Simulation summary

## wurtzite CdSe in P63mc, +2% biaxial strain in the (10-10) plane
PET-OMat-S (machine-learned potential) results
V/N: 30.5 Å3/atom
measured: unstrained CdSe (P63mc): volume 28.05 Å³/atom (diffraction)